Calculated properties

[r2SCAN] orthorhombic perovskite lutetium cobaltite: energy of formation = -2.62 eV/atom
[BEEF-vdW] Mg2NiO4 (magnesium nickel oxide) (Cmmm, #65): energy of formation = -1.98 eV/atom
[HSE06] Sc4CSn2 (I4/mmm, #139) (remark: doubtful: it includes the strain energy of another functional's geometry): energy of formation = -0.89 eV/atom
[r2SCAN+rVV10] intermetallic Co3Ga4 (R-3m, #166): energy of formation = -0.19 eV/atom
[HSE06] intermetallic HfTi4W (Cmmm, #65): energy of formation = 0.09 eV/atom
[PBEsol] Zr2Mn3Ge4 (zirconium manganese germanide) (Fmmm, #69): energy of formation = -0.50 eV/atom
[rVV10] Hf5Se6Te4 (Cm, #8), freestanding sheet, 1-layer: energy of formation = -0.96 eV/atom
[SevenNet-0 (machine-learned potential)] Ta2Pt2SiGe (Pmn21, #31): energy of formation = -0.63 eV/atom
[PBEsol+D3(BJ)] Ba3As2S8 (P-3m1, #164): energy of formation = -1.25 eV/atom
[SevenNet-l3i5 (machine-learned potential)] intermetallic CoPt (I41/amd, #141): energy of formation = -0.09 eV/atom; vs experiment: CoPt (P4/mmm): formation enthalpy -25 kJ/mol, or -0.13 eV/atom (thermochemical compilation)
[MACE-MPA-0 (machine-learned potential)] La3Pt3Ge (P-1): energy of formation = -1.10 eV/atom
[HSE06] PbCdSnTe3 (lead cadmium tin telluride) (Imm2, #44) (remark: doubtful: it includes the strain energy of another functional's geometry): energy of formation = -0.37 eV/atom
[BEEF-vdW] V9Se8 (vanadium selenide) (P1, #1) (remark: doubtful: it includes the strain energy of another functional's geometry): energy of formation = -0.60 eV/atom
[revTPSS] BaAg2GeSe2S2 (Fmm2) (remark: doubtful: it includes the strain energy of another functional's geometry): energy of formation = -0.73 eV/atom
[HSE06] Sc3Ru3Ge2Si (P-62m, #189) (remark: doubtful: it includes the strain energy of another functional's geometry): energy of formation = -1.08 eV/atom
[r2SCAN+SOC] GaAl4P2As3 (R3m): energy of formation = -0.63 eV/atom